First-principles data

In experiments on Yb2CdS4 (Fd-3m), the volume is 24.24 Å³/atom (diffraction). Calculations on Yb2CdS4 (space group Fd-3m) with r²SCAN0 yield a volume of 24 Å³/atom.